Simulation summary

crystal & space group & system & theory & remark & result & experiment \\
\hline
Cl48 Cs8 K8 Pb15 Tc1 & P1 & - & r2SCAN+rVV10 & - & ΔH$_{f}$ -1.76 eV/atom & - \\
Ti6PdZn & Pm-3 & - & r2SCAN & - & largest atom-resolved magnetic moment 0.40 μB; μ_0M_s 0.00 T; absolute value of the spin polarization at E$_{F}$ 0.00 %; min(E$_{non}$-FM) − E$_{FM}$ -6 meV per magnetic atom & - \\
SnTa$_{2}$O$_{6}$ (tin tantalum oxide) & Pnma & - & r2SCAN & - & theoretical density 7.73 g/cm3; ΔE vs. competing phases 55 meV atom⁻¹; cohesive energy 6.71 eV/atom & - \\
FePt2 & I4/mmm & (101) surface & r2SCAN & - & vacuum work function 4.56 eV & - \\
Mg$_{3}$N$_{2}$ (magnesium nitride) & Ia-3 & - & r2SCAN+rVV10 & - & modulus of elasticity in shear 86 GPa; tensile modulus 208 GPa & - \\
Sr$_{2}$AlO$_{4}$ (strontium aluminum oxide) & I4/mmm & - & r2SCAN & - & volume per atom 12.9 Å^3/atom & - \\
Nb3V & Fm-3m & (310) surface & r2SCAN & - & vacuum work function 3.70 eV & - \\
O7 Si2 Sm2 & P2$_{1}$/c & - & r2SCAN & - & volume per atom 12.0 Å^3/atom & O7 Si2 Sm2 (P41): volume 12.43 Å³/atom (diffraction) \\
Sr3EuRhO6 & R-3c & - & r2SCAN & - & calculated band-gap energy 0.39 eV & - \\
B1 F6 K2 & Cm & - & r2SCAN+rVV10 & - & volume per atom 14.0 Å^3/atom & - \\
Zr$_{2}$Ir$_{3}$Si$_{4}$ (zirconium iridium silicide) & Cmce & - & PBEsol & - & volume per atom 15.0 Å^3/atom & - \\
Cu8 Ga1 Nb4 O32 Sr8 Y3 & Imm2 & - & r2SCAN & - & ΔH$_{f}$ -2.53 eV/atom & - \\
MgZn$_{2}$O$_{3}$ (magnesium zinc oxide) & Imm2 & neutral Va$_\text{O}$ center, O-rich conditions & HSE06 & - & formation energy E$_{f}$ 4.54 eV & - \\
HgCd$_{4}$Se$_{5}$ (mercury cadmium selenide) & R3m & - & HSE06 & - & valence band complexity factor N$_{v}$*K* from HSE06 1.2; minimum effective mass of holes over all directions at the HSE06 level 0.45 m0; largest eigenvalue of the HSE06 hole effective mass tensor 7.94 m0; smallest HSE06-calculated vertical energy distance from the hole band to the next band near the VB edge 0.08 eV; assured hole Fermi surface complexity factor (HSE06) 1.2; assured HSE06 hole DOS effective mass 0.73 m0 & - \\
Mg$_{2}$ZnTe$_{3}$ (magnesium zinc telluride) & Cmc2$_{1}$ & - & r2SCAN & - & theoretical density 4.30 g/cm3; ΔE vs. competing phases 12 meV atom⁻¹; cohesive energy 2.83 eV/atom & - \\
Li7NbO6 & R3 & - & DD-RSH-CAM with spin-orbit coupling & - & calculated band-gap energy 7.26 eV & - \\
BaLa$_{2}$Te$_{4}$ (barium lanthanum telluride) & I-42d & - & r2SCAN+rVV10 & - & bulk elastic modulus 47 GPa & - \\
In$_{6}$Se$_{7}$ (indium selenide) & P2$_{1}$/m & (102) surface & r2SCAN+rVV10 & - & surface energy γ 0.43 J m-2 & - \\
Ba1 F1 Se1 & C2/m & - & r2SCAN & - & magnetic moment per atom 0.00 Bohr magnetons per atom & - \\
Ba$_{4}$Ta$_{2}$O$_{9}$ (barium tantalum oxide) & P6$_{3}$/m & - & G0W0 from r2SCAN, before the exciton & - & calculated G0W0 band gap without excitonic effects 6.09 eV & - \\
Lu4Ni2PbGe4 & C2/m & (001) surface, no spin & r2SCAN & perhaps lowered by a distortion & surface energy γ 1.20 J m-2 & - \\
Ba$_{2}$ZnO$_{3}$ (barium zinc oxide) & C2/c & - & r2SCAN & - & theoretical density 6.16 g/cm3; ΔE vs. competing phases -28 meV atom⁻¹; cohesive energy 4.78 eV/atom & - \\
Zn$_{2}$InGaO$_{5}$ (zinc indium gallium oxide) & P6$_{3}$/mmc & - & DD-r2SCANH with spin-orbit coupling & - & excess of the smallest direct bandgap over the fundamental bandgap at the DD-r2SCANH level 0.00 eV & - \\
YIr$_{4}$B$_{4}$ (yttrium iridium boride) & P4$_{2}$/n & - & r2SCAN & - & theoretical density 13.07 g/cm3; ΔE vs. competing phases -16 meV atom⁻¹; cohesive energy 7.00 eV/atom; Fermi-level density of states 0.24 per eV per atom & - \\
Hg3 Mg4 P16 Pb1 Si8 & I-4 & - & r2SCANh & - & magnetic moment per atom 0.00 Bohr magnetons per atom & - \\
Ti$_{2}$Si (titanium silicide) & P-62m & - & r2SCAN & - & bulk elastic modulus 147 GPa & - \\
Ba$_{2}$CaWO$_{6}$ (barium calcium tungsten oxide) & I4/m & (001) surface & r2SCAN & from the mean of two faces 1.1 eV apart; about 1.4 eV less on a face of like energy & electron affinity χ from a semilocal functional 1.76 eV; ionization potential (semilocal DFT) 5.16 eV & - \\
(010)-oriented As3 Ga5 Te3 surface & Cm & - & r2SCAN & - & surface energy γ 0.49 J m-2 & - \\
BaHo$_{2}$O$_{4}$ (barium holmium oxide) & Pnma & - & r2SCAN & - & volume per atom 15.3 Å^3/atom & - \\
CdBiAs (cadmium bismuth arsenide) & P3m1 & - & r2SCAN+rVV10 & - & bulk elastic modulus 50 GPa & - \\
Ta-Ga compound Ta$_{5}$Ga$_{3}$ & I4/mcm & - & PBEsol & - & volume per atom 16.3 Å^3/atom & - \\
LiAu3Ga3 & R3m & - & r2SCAN & - & theoretical density 10.98 g/cm3; ΔE vs. competing phases 67 meV atom⁻¹; cohesive energy 3.18 eV/atom; Fermi-level density of states 0.31 per eV per atom & - \\